First-principles data

With TM, we obtain for α-PbO2 [Pbcn] a cell volume per atom of 13.8 Å^3/atom. Experiment gives it a volume of 13.49 Å³/atom (diffraction).

Calculations on a phosphorus substitutional on silicon (next to 1 Al and 6 Mn) in Mn3Al2Si3 [P-1, #2] (1 in 12) with PBEsol+DMFT (remark: doubtful: the result may owe much to the strain of another method's geometry) yield a max. long-lived d moment (PM state) of 1.040 Bohr magnetons and a max. d-shell μ_inst of 2.148 Bohr magnetons.

With HSE06+D3, we obtain for a sheet of ZrPtSSe3 [Pm] (2 layers) (remark: doubtful) a CBM effective mass of 0.46 m₀.

With PET-OMAD-S (machine-learned potential), we obtain for the BaMgAuGa2(100) surface [Imm2, #44] (6.7 Å film) a surface formation energy of 0.76 J/m².

With LDA, we obtain for a (001) slab of TiPSe (about 12 Å thick (on the ordered crystal's own axes), with Te for the outermost Se) an electronic DOS in a window of about ±0.2 eV centered on the Fermi energy of 0.364 states/eV per atom.

Calculations on K2ScSbTe4 [P2/m, #10] with DD-r2SCANH yield a calculated maximum gap around the Fermi energy of 1.704 eV and a calculated occupied-unoccupied gap of 1.704 eV.

With r2SCAN+SOC, we obtain for Pt2GeSi [Pmc2_1, #26] an electronic DOS in a window of about ±0.4 eV centered on the Fermi energy of 0.253 states/eV per atom.

Calculations on orthorhombic antiperovskite Ba3SiO with BEEF-vdW yield a calculated maximum gap around the Fermi energy of 0.341 eV and a calculated occupied-unoccupied gap of 0.341 eV. Experiment gives it a band gap of 0.62 eV (orthorhombic inverse perovskite, ceramic, 300 K, diffuse reflectance).

With N12, we obtain for the (10-10) surface of ZrNiAuAl [P-3m1] (11.0 Å film) (remark: doubtful: it includes the strain energy of another functional's geometry) a surface formation energy of 2.16 J/m².

Calculations on neutral antisite selenium on the sulfur sublattice in K2Na2SSe [P4mm, #99] (48-atom cell) with HSE06 (remark: doubtful: the result may have an error that comes from the set-up or the analysis) yield a mean outward NN displacement Δr around the defect of 0.058 angstrom.

Calculations on the NiAs-type BaO(10-10) surface [P6_3/mmc, #194] (6.5 Å film) with BLYP (remark: doubtful: it includes the strain energy of another functional's geometry) yield a surface formation energy of 0.64 J/m².

With MN12-L, we obtain for Sr3TiAl2O9 [P-3m1, #164] an electronic DOS in a window of about ±0.4 eV centered on the Fermi energy of 0.498 states/eV per atom.